First-principles data

1. NaK<sub>2</sub>H<sub>2</sub>Cl [P4/mmm]: DFT-r2SCAN cell volume per atom 21.2 A^3/atom
2. iron zinc germanide Fe<sub>3</sub>ZnGe [R-3m]: DFT-r2SCAN cell volume per atom 13.6 A^3/atom
3. francium bismuth selenide FrBiSe<sub>2</sub> [R-3m]: r2SCAN+rVV10 cell volume per atom 34.3 A^3/atom
4. CuNiCo4Se8 [F-43m]: DFT-r2SCAN cell volume per atom 17.3 A^3/atom
5. Pd13B2 [P-1]: DFT-r2SCAN cell volume per atom 14.1 A^3/atom
6. Cu2Au6In [C2/m]: DFT-r2SCAN cell volume per atom 16.7 A^3/atom
7. KLu5Se8 [C2/m]: r2SCAN+rVV10 cell volume per atom 27.8 A^3/atom
8. Pd2CuIn [I4/mmm]: DFT-r2SCAN cell volume per atom 15.2 A^3/atom
9. Mn-Ir-Ga compound MnIr<sub>2</sub>Ga<sub>8</sub> [C2/m]: DFT-r2SCAN cell volume per atom 17.8 A^3/atom
10. barium gallium oxide Ba<sub>5</sub>Ga<sub>6</sub>O<sub>14</sub> [Cmc2<sub>1</sub>]: DFT-r2SCAN cell volume per atom 16.2 A^3/atom
11. NiAs-type ZrTe: DFT-r2SCAN cell volume per atom 24.1 A^3/atom [measured: volume = 22.75 Å³/atom (diffraction)]
12. AuZr<sub>3</sub>CN [P-3m1]: DFT-r2SCAN cell volume per atom 15.4 A^3/atom
13. IrCaAsO<sub>6</sub> [P-31c]: DFT-r2SCAN cell volume per atom 12.2 A^3/atom
14. alluaudite-type NaCdIn<sub>2</sub>P<sub>3</sub>O<sub>12</sub>: DFT-r2SCAN cell volume per atom 12.8 A^3/atom [measured: volume = 12.70 Å³/atom (diffraction)]
15. actinium plutonium oxide Ac<sub>2</sub>PuO<sub>6</sub> [Pnnm]: r2SCAN+U cell volume per atom 20.1 A^3/atom
16. Ni-Pd-In compound NiPd<sub>4</sub>In<sub>5</sub> [P4/mmm]: DFT-r2SCAN cell volume per atom 17.0 A^3/atom
17. Sc<sub>2</sub>K<sub>3</sub>SbTe<sub>6</sub> [C2/m]: r2SCAN+rVV10 cell volume per atom 33.0 A^3/atom
18. C<sub>28</sub>H<sub>20</sub>CuN<sub>6</sub>O<sub>8</sub>S<sub>2</sub> [P-1]: r2SCAN+rVV10 cell volume per atom 10.7 A^3/atom
19. Ca-In-Sn-Bi compound CaInSnBi [Pmmm]: r2SCAN+rVV10 cell volume per atom 27.5 A^3/atom
20. Mg-Ir compound Mg<sub>2</sub>Ir [I4/mmm]: DFT-r2SCAN cell volume per atom 16.5 A^3/atom
21. Y-Zr-Co compound YZr<sub>2</sub>Co<sub>2</sub> [I4/mmm]: DFT-r2SCAN cell volume per atom 19.6 A^3/atom
22. thallium plutonium vanadium chloride TlPuVCl<sub>6</sub> [P-31c]: r2SCAN+U+rVV10 cell volume per atom 29.9 A^3/atom
23. calcium magnesium antimonide Ca<sub>2</sub>MgSb<sub>2</sub> [P2<sub>1</sub>/c]: r2SCAN+rVV10 cell volume per atom 29.8 A^3/atom
24. In<sub>3</sub>Rh<sub>2</sub>NiZr<sub>2</sub>Hf [Amm2]: DFT-r2SCAN cell volume per atom 18.3 A^3/atom